Calculated properties

[PBE+D3(BJ)] rutile-type tungsten dioxide: compression modulus = 299 GPa
[PBEsol] Zn4S3O (P3m1), +2% biaxial strain in the (0001) plane: average volume per atom = 17.7 Å3/atom
[PBE+D3(BJ)] VTaSe4 (P-6m2), (0001) plane strained biaxially by -2%: average volume per atom = 19.8 Å3/atom
[HSE06@PBE] CsAuBr2Cl (Cm), pressure: 1 GPa (remark: doubtful: the step to a band edge, which was taken from another method's bands, may not hold here): calculated electronic band gap = 0.35 eV
[PBE+U] Ca2YV3O8 (P-1): heat of formation = -2.92 eV per atom
[SevenNet-l3i5 (machine-learned potential)] beta-stannous fluoride (P2_12_12_1): heat of formation = -2.32 eV per atom; vs measured: SnF2 (C2/c): formation enthalpy = -2.24 eV/atom (298.15 K)
[PBE] Ta2O5 (Cmmm), +1% biaxial strain in the (100) plane, other dimensions held (remark: doubtful): me* = 0.43 m0
[Stillinger-Weber (force field)] 4H-ZnS (P63mc), +1.5% shear strain between [11-20] and [1-100]: elastic strain energy = 0.309 meV atom⁻¹, stress in shear = 0.315 GPa
[SCAN] VPd3 (Pm-3m) (remark: not the ground state): DOS within ~0.2 eV of EF = 0.772 states/eV per atom, ⟨vF⟩ = 3.062 10⁵ m/s, spin polarization ratio near the Fermi energy = 57.66 %, max. atomic spin moment ms = 1.580 Bohr magnetons
[PET-MAD-S 1.6 (machine-learned potential)] HfTi3Si4 (Pm): average volume per atom = 15.4 Å3/atom
[PBE] Pb2RuHfO6 (I4/m): DOS within ~0.2 eV of EF = 0.292 states/eV per atom, spin polarization ratio near the Fermi energy = -94.59 %, max. atomic spin moment ms = 1.367 Bohr magnetons
[HSE06] SnGeBi4S8, two-dimensional (2D) nanosheet: EA = 5.06 eV
[CHGNet 0.3.0 (machine-learned potential)] cubic perovskite SRO: compression modulus = 156 GPa; vs measured: SrRuO3 (orthorhombic perovskite, Pnma): bulk modulus = 192 GPa (powder, 300 K, high-pressure XRD equation of state)
[r2SCAN] Pb3ZrSn2O9 (Pmm2), (001) biaxial strain, ε∥ = +1%, ε⊥ = 0: me* = 0.39 m0
[PBE+U] ScAgCrO4 (Imma): lattice constant a = 6.116 Å, unit-cell parameter b = 6.595 Å, c = 8.637 Å
[PBEsol] YbZrWO6 (P4mm) (remark: 4f levels left out): DOS within ~0.2 eV of EF = 0.684 states/eV per atom
[PBEsol] PtNi3Ge4 (R3): DOS within ~0.2 eV of EF = 0.397 states/eV per atom
[PBE] CuZn4O5 (Imm2) (remark: doubtful): heat of formation = -1.33 eV per atom
[LDA] La2NiSiS6 (P4/mmm), pressure: 10 GPa: DOS within ~0.2 eV of EF = 0.334 states/eV per atom
[PBE] Mg3YFeZn (Cmmm): average volume per atom = 20.5 Å3/atom
[SevenNet-l3i5+D3(BJ) (machine-learned potential)] Al3P2As (P3m1), +1% [0001] uniaxial strain: average volume per atom = 21.1 Å3/atom
[SevenNet-l3i5 (machine-learned potential)] MgCu3O4 (Pm): G_Hill = 15.19 GPa, Young's modulus (Voigt–Reuss–Hill average) = 43.13 GPa
[PBEsol] K2HgO2 (I4/mmm), -0.5% [110] uniaxial strain: average transverse strain = 0.077 %
[r2SCAN+rVV10] ZnCdAl4Se8 (C2) (remark: doubtful): hole effective mass (harmonic mean over directions) = 0.573 m0
[PBEsol] Ba2CuWSe6 (I4/m): DOS within ~0.2 eV of EF = 0.643 states/eV per atom
[PET-OMAD-S (machine-learned potential)] Nb3CN (R3m): heat of formation = -0.83 eV per atom
[PBE+D3(BJ)] chromium trioxide (CrO3) (Ama2), (010) biaxial strain, ε∥ = +1.6%, ε⊥ = 0: elastic strain energy = 0.923 meV atom⁻¹, average in-plane normal stress (+ tensile, − compressive) = 1.018 GPa
[PBEsol] Ba2TiSnO6 (Fm-3m), pressure: 8 GPa: lowest zone-centre optic mode frequency (negative when imaginary) = 133.8 1/cm
[PET-OMat-S (machine-learned potential)] palladium ditelluride (PdTe2) (Pa-3): average volume per atom = 24.9 Å3/atom; vs measured: PdTe2 (P-3m1): volume = 23.90 Å³/atom (113 K, diffraction)
[GFN1-xTB (tight binding)] Mo2SSe3 (P3m1), +3.6% uniaxial strain along [0001] (remark: doubtful: it relaxed to a cell whose proportions differ from the given one's by over 8%): hole effective mass (harmonic mean over directions) = 1.715 m0, elastic strain energy = 4.680 meV atom⁻¹, uniaxial stress σ (positive in tension) = 1.874 GPa
[r2SCAN] In2AsN (P-4m2), (001) plane strained biaxially by -3%: DOS within ~0.2 eV of EF = 0.158 states/eV per atom, ⟨vF⟩ = 3.284 10⁵ m/s, elastic strain energy = 12.73 meV atom⁻¹, average in-plane normal stress (+ tensile, − compressive) = -3.080 GPa
[PBEsol] R8 Si (R-3), +2% biaxial strain in the (0001) plane: lowest zone-centre optic mode frequency (negative when imaginary) = 126.9 1/cm